Simulation summary

Cs5Fe3O6 (P212121, #19) | r2SCAN+U | net spin moment 0.2 μB/atom
Na3SrEu2Sb3 (Amm2, #38) | r2SCAN+rVV10 | net spin moment 1.6 μB/atom
orthorhombic Cu4O(AsO4)2 | r2SCAN+U | net spin moment 0.0 μB/atom
CeAl (Cmcm, #63) | r2SCAN | net spin moment 0.6 μB/atom [experimental value: saturation moment per atom 0.8 μB (in a saturating field, 2 K, magnetisation at 140 kOe)]
NiPtCu3 (Pnma, #62) | r2SCAN | net spin moment 0.1 μB/atom
VFe3Al2 (Cmmm) | r2SCAN | net spin moment 0.0 μB/atom
SrCuZn(PO4)2 (P-1, #2) | r2SCAN | net spin moment 0.0 μB/atom
TaV3Se8 (R-3m, #166) | r2SCAN+rVV10 | net spin moment 0.3 μB/atom
MnCoPd6 (P4/mmm, #123) | r2SCAN | net spin moment 1.0 μB/atom
UZrN2 (R-3m, #166) | r2SCAN | net spin moment 0.5 μB/atom
V6CN2 (P42/mnm, #136) | r2SCAN | net spin moment 0.1 μB/atom
Co2RhIr3 (R-3m, #166) | r2SCAN | net spin moment 0.0 μB/atom
Tl2PbCrCl6 (P-1, #2) | r2SCAN+U+rVV10 | net spin moment 0.0 μB/atom
Sc5Ga2Sn (I4/mcm) | r2SCAN | net spin moment 0.1 μB/atom
NaCa2PuF8 (I4/mmm, #139) | r2SCAN+U | net spin moment 0.4 μB/atom
Sc3Zn2Ga3 (Cmcm) | r2SCAN | net spin moment 0.1 μB/atom
AgCo5S8 (F-43m) | r2SCAN | net spin moment 0.1 μB/atom
Sr2Ni3RhGe4 (P-4m2) | r2SCAN | net spin moment 0.0 μB/atom
NbVMn2 (Pmma) | r2SCAN | net spin moment 0.3 μB/atom
SrMn3I8 (R-3m, #166) | r2SCAN+U+rVV10 | net spin moment 0.0 μB/atom
TiTa6Nb (Amm2, #38) | r2SCAN | net spin moment 0.0 μB/atom
Y2NbCo2 (Immm) | r2SCAN | net spin moment 0.0 μB/atom
Mg3Co2P2 (Cmcm, #63) | r2SCAN | net spin moment 0.0 μB/atom
Sc8NiAu2 (C2/m, #12) | r2SCAN | net spin moment 0.2 μB/atom